molybdenum platinum carbide Mo$_{2}$PtC in P$\bar{3}$m1, #164, (10$\bar{1}$0) slab, 5.0 Å thin film by r²SCAN => ⟨d$_{NN}$⟩ 2.221 Å, height difference between the highest and lowest nuclei in the film 3.708 Å, shortest interatomic distance 2.047 Å
In$_{5}$Ga$_{3}$P$_{4}$As$_{4}$ in Cm, #8 by HSE => harmonic mean of the directional hole effective masses 0.183 m0, ΔH$_{mix}$ relative to In$_{2}$PAs (Pmc21) and Ga$_{2}$PAs (Pmc21) 25.44 meV per atom
LaCuGa intermetallic in P$\bar{6}$2m, #189, (10$\bar{1}$0) slab, 12.2 Å thin film by r²SCAN => vacuum work function 2.72 eV
PdAuIn$_{2}$ intermetallic in Fm$\bar{3}$m, #225, (110) slab, 11.7 Å thin film by TM => calculated bandgap 0.00 eV
Mo2Co3Si4 in Imm2, (010) surface, 5.8 Å film by SOGGA (remark: doubtful: it includes the strain energy of another functional's geometry) => surface energy σ 2.81 J/m^2
Pd3NiSe6 in R3 by optB88-vdW => density of states within about 0.4 eV of the Fermi energy 0.545 states/eV per atom
Cd$_{6}$HgS$_{4}$Se$_{3}$ in R3m, #160, In dopant on a Cd site (site 4 of 6), 1/18 substitution by r²SCAN => ΔE$_{sub}$ 0.80 eV
Ti$_{2}$Pd$_{2}$Sn intermetallic in R$\bar{3}$m, #166, (10$\bar{1}$1) slab, 3.7 Å thin film by r2SCAN+SOC => surface energy σ 1.75 J/m^2
Zr4InSiC2 in P-6m2, (11-20) surface, 5.0 Å film by HSE => vacuum work function 3.38 eV
HgGa$_{2}$Po$_{4}$ in I$\bar{4}$2m, #121, Zn dopant on a Ga site, 1/10 substitution by PET-MAD-S 1.6 (machine-learned potential) => ΔE$_{sub}$ 0.11 eV
pyrite-type iron ditelluride in Pa$\bar{3}$, #205, (001) slab, 15.4 Å thin film by HISS (remark: doubtful: this k-mesh is coarse for a metal) => electron affinity 4.42 eV
ScPd intermetallic in Pm$\bar{3}$m, #221, Cd dopant on a Pd site, 1/16 substitution by HSE => density of states within about 0.4 eV of the Fermi energy 0.511 states/eV per atom
Pd3Se2 in R32, (0001) surface, 13.0 Å film by GGA-PBEsol => surface energy σ 1.16 J/m^2
MgHfBi in P4/nmm, (100) surface, 4.3 Å film by r²SCAN => vacuum work function 3.82 eV
CsHg intermetallic in P$\bar{1}$, #2, Zn dopant on a Hg site (9-fold site), 1/16 substitution by HSE => density of states within about 0.4 eV of the Fermi energy 0.609 states/eV per atom
Sr$_{2}$Cu$_{2}$ZnO$_{2}$Se$_{2}$ in I4/mmm, #139, (100) slab, 4.0 Å thin film by HSE => calculated bandgap 1.07 eV; vs measured: bulk Sr2Cu2ZnO2Se2 (I4/mmm): band gap = 2.16 eV (powder, diffuse reflectance)